Calculated properties

When fcc copper (under uniaxial strain of +0.8% in the [110] direction) is calculated with DFT (r2SCAN), the average volume per atom is 12 Å3/atom. Measurements on unstrained Cu (Fm-3m) find a volume of 11.79 Å³/atom (293 K, diffraction).
We ran DFT (r2SCAN) on cubic perovskite cesium calcium bromide in Pm-3m and found that its average volume per atom is 37 Å3/atom.
When monoclinic TaNb2AsO10 in Pm is calculated with DFT (r2SCAN), the average volume per atom is 13 Å3/atom.
When trigonal Zn6Bi3BrCl2 in P31m is calculated with r2SCAN+D3(BJ), the average volume per atom is 29 Å3/atom.
When hexagonal Si3As4 in P63/m is calculated with DFT (r2SCAN), the average volume per atom is 25 Å3/atom.
We ran DFT (PBEsol) on monoclinic Ti2TaVGe2Si6 in C2 (under uniaxial strain of -1% in the [010] direction) and found that its average volume per atom is 14 Å3/atom.
We ran SevenNet-l3i5 (machine-learned potential) on M'-type gadolinium tantalate (under biaxial strain of +4.5% in the (100) plane) and found that its average volume per atom is 14 Å3/atom. Experiment gives unstrained GdTaO4 (P2/c) a volume of 12.61 Å³/atom (diffraction).
When hexagonal La5Pb3 in P63/mcm is calculated with PBE+D3(BJ), the average volume per atom is 34 Å3/atom.
When orthorhombic NaH2AlCO5 in Imma (under uniaxial strain of -2% in the [001] direction) is calculated with DFT (PBEsol), the average volume per atom is 10 Å3/atom. Experimentally, unstrained NaH2AlCO5 (Imma) has a volume of 9.84 Å³/atom (diffraction).
When hexagonal PbVS3 in P63/mmc is calculated with DFT (PBE), the average volume per atom is 21 Å3/atom.
When orthorhombic Ag3Sb in Pmm2 (under uniaxial strain of -1.6% in the [100] direction) is calculated with DFT (PBEsol), the average volume per atom is 19 Å3/atom. Measurements on unstrained Ag3Sb (Pmm2) find a volume of 18.93 Å³/atom (diffraction).
When antiperovskite Ca3SnO in Pm-3m (under biaxial strain of +0.75% in the (001) plane) is calculated with optB86b-vdW, the average volume per atom is 22 Å3/atom. In the lab, unstrained Ca3SnO (Pm-3m) shows a volume of 22.59 Å³/atom (diffraction).
We ran DFT (PBEsol) on anti-CdI2-type tantalum hemicarbide (under biaxial strain of +1% in the (0001) plane) and found that its average volume per atom is 14 Å3/atom. Experimentally, unstrained Ta2C (P-3m1) has a volume of 13.77 Å³/atom (293 K, diffraction).
We ran DFT (PBEsol) on monoclinic HfNbO4 in Pc and found that its average volume per atom is 11 Å3/atom.
We ran PET-MAD-S 1.6 (machine-learned potential) on Ge2BiSbTe5 in P1 (P1 order with 67% unlike pairs) and found that its average volume per atom is 33 Å3/atom.
We ran PET-OMAD-S (machine-learned potential) on InBSb2 in R3m (at 4.5 GPa) and found that its average volume per atom is 23 Å3/atom.
We ran PET-OMat-S (machine-learned potential) on monoclinic CdHg5S6 in Pm and found that its average volume per atom is 27 Å3/atom.
When PtZnSb2 in P-3m1 is calculated with SevenNet-0 (machine-learned potential), the average volume per atom is 22 Å3/atom.
We ran DFT (PBEsol) on hexagonal Ti3Co3Ge2Si in P-62m (under biaxial strain of -4.5% in the (0001) plane) and found that its average volume per atom is 12 Å3/atom.
We ran DFT (LDA) on hcp Hf in P63/mmc and found that its average volume per atom is 21 Å3/atom. Experimentally, Hf (P63/mmc) has a volume of 22.38 Å³/atom (diffraction).
We ran PET-OMat-S (machine-learned potential) on monoclinic Zr2NbWC4 in C2/m (under uniaxial strain of +1.2% in the [100] direction) and found that its average volume per atom is 12 Å3/atom.
When fluorite-type lanthanum dihydride in Fm-3m is calculated with PET-OMat-S (machine-learned potential), the average volume per atom is 15 Å3/atom. Measurements on it find a volume of 15.17 Å³/atom (diffraction).
When tetragonal Ge5Sn in I-4m2 is calculated with DFT (LDA), the average volume per atom is 24 Å3/atom.
We ran DFT (PBE) on orthorhombic tungsten monoboride (under uniaxial strain of +0.75% in the [001] direction) and found that its average volume per atom is 11 Å3/atom. Experimentally, unstrained WB (I41/amd) has a volume of 10.27 Å³/atom (diffraction).